DFT results

When MgGa₂GeN₄ [I4̄2m] is calculated with r2SCAN+rVV10, the density is 5.28 g/cm³, the energy above competing phases is 23 meV/atom and the cohesive energy is 4.60 eV/atom.
We ran r2SCAN on a neutral vacant La site (Vac_La) in La₂Pt₃Si [Pmc2₁] and found that its change of the net moment by a vacancy is 0.00 μB.
When YCu4Si3 [P4/mmm] is calculated with r2SCAN, the root-mean-square Fermi velocity is 8.37 10⁵ m/s, the plasma frequency along a is 6.40 eV, the plasma frequency along b is 6.40 eV and the plasma frequency along c is 5.27 eV.
When interstitial N (Nᵢ) in Sc₂Se₃ [Fddd] is calculated with the study of a defect (r2SCAN, against HSE06's band edges), the defect's formation energy in mid-gap, under the growth that favours it is 2.64 eV and the interstitial's formation energy in mid-gap, from its element is 1.61 eV.
When HfTa₃C₄ [Pm3̄m] is calculated with LDA, the volume is 11.0 Å³/atom.
When YGa₃N₄ [Cm] is calculated with r2SCAN+rVV10, the bulk modulus is 161 GPa.
We ran r2SCAN on a (010)-oriented ZrSn₂ surface [Fddd] and found that its work function is 4.42 eV.
We ran r2SCANh on Ca₂NiPtP₂ [Pmc2₁] and found that its calculated least direct gap is 0.35 eV, its density is 5.89 g/cm³ and its energy above competing phases is -7 meV/atom.
We ran r2SCAN on LaNi3 [R-3m] and found that its volume is 15.0 Å³/atom. In the lab, it shows a volume of 15.56 Å³/atom (diffraction).
We ran r2SCAN on Ca26Hg(O2)27 [I4/mmm] and found that its net moment is 0.00 μB/atom.
We ran r2SCANh on KLa₂₀Ag₃S₃₂ [I4̄] and found that its volume is 23.9 Å³/atom.
When NaAlO₂ [Pna2₁] is calculated with r2SCAN+rVV10, the density-of-states mass of the electrons is 0.43 mₑ, the density-of-states mass of the holes is 9.17 mₑ, the electrons' least distance to the next band, among the states near their edge is 3.18 eV, the electron mass in the lightest direction is 0.43 mₑ, the electron mass in the heaviest direction is 0.44 mₑ and the distance from the electrons' edge to the other spin's is 0.00 eV.
We ran r2SCAN on LiSbTeO₆ [R3] (remark: no self-trapped carrier was found) and found that its electron self-trapping energy is 0.00 eV.
When TiFe₆Ga₆ [Immm] is calculated with r2SCAN, the calculated band gap is 0.00 eV.
When Na₄BaBi₂ [R3̄m] is calculated with r2SCAN+rVV10, the density is 4.71 g/cm³, the energy above competing phases is 13 meV/atom and the cohesive energy is 2.38 eV/atom.
When a neutral vacant Rh site (Vac_Rh) in Ti₂WRh₉ [R3m] (Rh-rich conditions) is calculated with r2SCAN, the defect formation energy is 2.59 eV.
We ran r2SCAN on a (001)-oriented ThMn₂Ge₂ surface [I4/mmm] and found that its work function is 2.82 eV.
We ran r2SCAN on La₃Ag₄Si₄ [Immm] and found that its shear modulus is 46 GPa and its Young's modulus is 117 GPa.
We ran r2SCAN+rVV10, averaged at 300 K on Rb₂W(O₂)₄ [P2₁/c] and found that its mean hole mass is 20.21 mₑ.
We ran the study of adsorption in HSE06 (starting from r2SCAN's structures) on a (112̄0)-oriented GaAlSb₂ surface [R3m] (slab: large) and found that its adsorption energy of NH3 by HSE06 is -1.39 eV.
When RhSn₂ [Fm3̄m] is calculated with r2SCAN, the volume is 21.4 Å³/atom. As measured, RhSn2 (I4/mcm) has a volume of 19.25 Å³/atom (diffraction).
We ran RPBE on the (11-1) surface of beta-Cu2V2O7 [C2/c] (slab: large) (remark: relaxed again into space group C2/m, with a volume 30% larger than its try's) and found that its adsorption energy of H by RPBE is -1.11 eV.
When MoRu₄Al₃ [Im3̄m] is calculated with r2SCAN, the bulk modulus is 246 GPa.
When Ca₂Sn₃O₈ [C2/m] is calculated with a hybrid's calculation of manganese's light (HSE06 ΔSCF on r2SCAN+U's structure, scaled to measurement), the energy of Mn²⁺'s emission is 2.035 eV.
We ran r2SCAN+rVV10 on RbLi₃Se₂ [C2/m] and found that its volume is 22.9 Å³/atom.
When Ag5Zn8 [I-43m] is calculated with PBEsol, the net moment is 0.00 μB/atom.
When Ta8Nb8C6F [P3m1] (no spin) is calculated with r2SCAN, the density is 11.36 g/cm³, the cohesive energy is 7.52 eV/atom and the states at Fermi level is 0.615 per eV per atom.
When a (103)-oriented Sc₃Ir₄Zn surface [P4/mmm] is calculated with LDA, the work function is 4.44 eV.
When a (151)-oriented Sc₅Te₂ surface [Cmcm] is calculated with PBEsol, the work function is 3.43 eV.
We ran r2SCAN+U+rVV10 on a (110)-oriented Fe₂WO₆ surface [P4₂/mnm] and found that its ionization energy is 7.88 eV.
When NaBr [P6₃/mmc] is calculated with r2SCAN, the net moment is 0.00 μB/atom.
When a (110)-oriented Al₂SnTe surface [I4̄2d] is calculated with RPBE, the adsorption energy of H by RPBE is 0.00 eV.